DFT results

With HSE06, we obtain for Ni₅Cu [P6̄m2] (-0.75% biaxial strain in the (0001) plane) a net moment of 0.72 μB per atom. With PBEsol, we obtain for Pb₂ZnGe₂O₇ [P4̄2₁m] (on the lattice of Ca2ZnGe2O7) a mean electron mass of 0.38 electron masses. Calculations on BaZnSi [P63/mmc] with LDA yield a density of states within about 0.2 eV of the Fermi level of 0.355 states/eV per atom, a shear modulus (Hill average) of 36.48 GPa, a Young's modulus (Hill average) of 89.34 GPa, an elastic constant C11 of 110.2 GPa, an elastic constant C12 of 28.38 GPa and an elastic constant C13 of 31.77 GPa. With SCAN+rVV10, we obtain for InB₄NP₄ [R3m] (remark: doubtful: the cell isn't fully relaxed) a density of states within about 0.2 eV of the Fermi level of 0.124 states/eV per atom. Calculations on In4Ga3P5As2 [R3m] (on the lattice of In4Ga3P5Sb2) with r2SCAN yield a mean distance to the nearest neighbour of 2.660 Å and a mean distance from the As site to its 6 nearest neighbours of 2.921 Å. Calculations on LiNbO3-type zinc metatitanate [R3c] with HSE06+BSE yield a binding energy of the lowest direct exciton of 0.470 eV and a refractive index at 589 nm with excitons of 2.477. Calculations on SnZrMoSe₆ [P3m1] with rVV10 yield a volume of 24.7 Å³ per atom. Calculations on EuFCl [P4/nmm] (+2% uniaxial strain along [001], other dimensions held) with PBEsol yield a largest spin moment on one atom of 6.675 μB, an energy relative to the unstrained cell of 1.342 meV/atom and a uniaxial stress, positive in tension of 1.564 GPa. With PBEsol, we obtain for LaAgSeTe [R-3m] a hole mass (harmonic mean over directions) of 0.643 m_e. Calculations on MgLuCu₂ [P4/mmm] with PBEsol yield a density of states within about 0.2 eV of the Fermi level of 0.486 states/eV per atom, a mean Fermi velocity of 6.191 10⁵ m/s, a shear modulus (Hill average) of 39.12 GPa, a Young's modulus (Hill average) of 100.2 GPa, an energy relative to the Fm-3m structure of 36.53 meV/atom and a Poisson's ratio (Hill average) of 0.281. With r2SCAN, we obtain for ZrTa₂TiO₈ [P2/m] (at 7.5 GPa) a volume of 11.5 Å³ per atom. With PBEsol, we obtain for an ultrathin sheet of TiSn₃Se₈ (+1.5% uniaxial strain in its plane, at right angles to a shortest lattice vector) a density of states within about 0.2 eV of the Fermi level of 0.174 states/eV per atom, an energy relative to the unstrained cell of 1.467 meV/atom and a uniaxial stress, positive in tension of 0.772 N/m. With HSE06, we obtain for Hf₂Zr₂RuRh₃ [Pm] (Amm2 order with 40% unlike pairs) a theoretical band gap of 0.00 eV. Calculations on ZrTiV₃Pt [R3m] with PET-OMat-S (machine-learned potential) yield a bulk modulus of 165 GPa. Calculations on Ru2IrO6 [P-3m1] with r2SCAN yield a volume of 9.4 Å³ per atom. With HSE06, we obtain for MnCoIn [I4mm] a theoretical band gap of 0.00 eV. With vdW-DF2, we obtain for Nb₄Pt₂In₅ [P2/m] (remark: doubtful: it includes the strain energy of another functional's geometry) an energy of formation of 0.11 eV per atom. Calculations on Sc₅PdGe₄ [P4/mmm] with r²SCAN+SOC (remark: doubtful: it includes the strain energy of another functional's geometry) yield an energy of formation of -0.71 eV per atom. Calculations on NbRuCoAl [Pmmm] with LDA yield a bulk modulus of 235 GPa. With r2SCAN, we obtain for MgCdTe2 [Amm2] a transverse speed of sound in a polycrystal of 1.459 km/s and an elastic Debye temperature of 148.4 K. Calculations on Mn₅Co₆Ge [Immm] with r2SCAN yield a density of states within about 0.4 eV of the Fermi level of 0.638 states/eV per atom, a spin polarisation near the Fermi level of 61.25 %, a shear modulus (Hill average) of 121.5 GPa, a Young's modulus (Hill average) of 304.9 GPa, a largest spin moment on one atom of 3.143 μB and a Poisson's ratio (Hill average) of 0.254. With PET-MAD-S 1.6 (machine-learned potential), we obtain for ordered Mg₀.₅Cd₀.₅B₂ [Pmmm] a volume of 10.3 Å³ per atom. Calculations on ordered Ga₀.₈₇₅Al₀.₁₂₅S [P3m1] with LDA (remark: doubtful: it includes the strain energy of another functional's geometry) yield an energy of formation of -0.75 eV per atom. Calculations on V₃FeCo₄ [I4/mmm] (at 5 GPa) with PBEsol yield a volume of 10.7 Å³ per atom. With AM05, we obtain for MgLa₂CoAg [P4/mmm] a volume of 25.5 Å³ per atom. Calculations on In2Al4P3As3 [P3m1] with PET-OMAD-S (machine-learned potential) yield a shear modulus (Hill average) of 33.35 GPa, a Young's modulus (Hill average) of 86.15 GPa, an elastic constant C11 of 119.9 GPa, an elastic constant C12 of 46.98 GPa, an elastic constant C13 of 38.79 GPa and an elastic constant C33 of 131.6 GPa. Calculations on Hf₂Cu₆C [Fm3̄m] with PET-OMat-S (machine-learned potential) yield a lowest optical phonon at the zone centre (negative if imaginary) of -37.66 cm⁻¹. With PBEsol, we obtain for Mn₄Se₂STe [I4̄2m] (on the lattice of Zn4Se2STe) a density of states within about 0.2 eV of the Fermi level of 0.749 states/eV per atom, a spin polarisation near the Fermi level of -24.65 % and a largest spin moment on one atom of 4.023 μB. Calculations on Fe₂Ga₂S₅ [P6₃/mmc] with mBEEF yield a theoretical smallest direct gap of 1.280 eV. With PET-OMat-S (machine-learned potential), we obtain for ScLuZr₆ [P6̄m2] an elastic constant C44 of 37.58 GPa, a Poisson's ratio (Hill average) of 0.259, a longitudinal speed of sound in a polycrystal of 4.561 km/s, a transverse speed of sound in a polycrystal of 2.602 km/s and an elastic Debye temperature of 298.6 K. With r2SCAN, we obtain for BaPb₃ [R3̄m] (+0.8% biaxial strain in the (0001) plane) a theoretical band gap of 0.00 eV. In the lab, unstrained BaPb3 (R-3m) shows a band gap of 0 eV (a metal, no gap). Calculations on Mn₂Au₅ [C2/m] (no spin) with PBEsol yield a density of states within about 0.4 eV of the Fermi level of 1.107 states/eV per atom and an energy relative to the ferromagnetic start of 1224 meV per Mn atom.